MnCrAs2 [P21/m, #11] by GGA-PBE → density 7.11 g/cm³, energy above competing phases 15 meV/atom, cohesive energy 3.70 eV/atom, states at Fermi level 0.79 per eV per atom
Na2CuAlAs2 [Pccm] by HSE06 → computed least direct gap 1.34 eV
Fe3NiN [Pm-3m] by r²SCAN → net magnetic moment 1.77 μB per atom [experiment: saturation moment per atom = 1.43 μB (powder)]
Be3Ni2B2 [C2/c, #15] by GGA-PBE → bulk modulus 190 GPa